## Sr7CaMg2Zn6 (space group Fmm2)
MACE-MPA-0 (machine-learned potential) results
formation energy: -0.1 eV/atom

## ordered Hf$_{0.5}$Zr$_{0.5}$O (space group P321, No. 150)
PBEsol results
formation energy: -2.7 eV/atom

## TaMoWAl (space group I4/mmm, No. 139)
optB88-vdW results
volume: 16 Å³/atom

## Sr$_2$Ta$_2$O$_7$ (strontium pyrotantalate) (space group C2/m, No. 12)
HSE06 results
volume: 18 Å³/atom
expt.: Sr2Ta2O7 (Cmc21): volume = 13.84 Å³/atom (diffraction)

## SrCa$_2$YSe$_4$ (space group P2/m, No. 10), neutral Sr-on-Ca antisite (SrCa) (site 2 of 2), 32-atom host supercell
HSE06 results
density of states within about 0.4 eV of the Fermi level: 0.242 states/eV per atom

## Nb5Cu (space group P4/mmm), (110) surface, 4.7 Å film
HSE06 results
remark: doubtful: it includes the strain energy of another functional's geometry
surface energy: 2.3 J/m2

## CuI$_2$Br (space group P2$_1$/m, No. 11)
TM results
hole mass (harmonic mean over directions): 1.337 m_e

## Sr3CaGe2O8 (space group Amm2)
PBEsol results
remark: doubtful: it relaxed to a cell whose proportions differ from the given one's by over 8%
volume: 13 Å³/atom

## Mg4Y3Cu2, (001) film, about 8 Å thick (on the ordered crystal's own axes), with Sc for the outermost Y
BEEF-vdW results
work function: 3.4 eV

## ZrTi$_3$W$_2$Si$_4$ (space group Amm2, No. 38)
r2SCAN results
bulk modulus: 187 GPa

## Mg$_2$YPd (space group Cmcm, No. 63), Au incorporated on the Pd sublattice (AuPd), on 1 of 6 sublattice sites
AM05 results
density of states within about 0.4 eV of the Fermi level: 0.580 states/eV per atom

## Zr2GaC (space group R-3m), Cd substituting for Ga, 25% Cd
WC results
density of states within about 0.4 eV of the Fermi level: 0.441 states/eV per atom

## HfTi$_2$O, film, in (100) orientation,, ~9 Å thick, indexed on the ordered crystal's axes, outermost Ti replaced by Mo
r2SCAN results
work function: 4.0 eV

## AlB2As3 (space group I-4m2), (100) surface, 8.9 Å film
HSE06 results
remark: doubtful: the gap is so narrow that the bands may be crossed or inverted
computed smallest direct gap: 0.833 eV

## TiPd, film, in (010) orientation,, ~11 Å thick, indexed on the ordered crystal's axes, outermost Pd replaced by Pt
HSE06 results
work function: 4.2 eV

## In2Al3P5 (space group I-4m2), Sn substituting for P (next to 4 In), 1 in 25
r2SCAN results
lattice constant a: 3.994 Å
lattice constant c: 28.58 Å
mean distance from the doped site to its 4 nearest neighbours: 2.711 Å
change in volume per atom: 1.345 %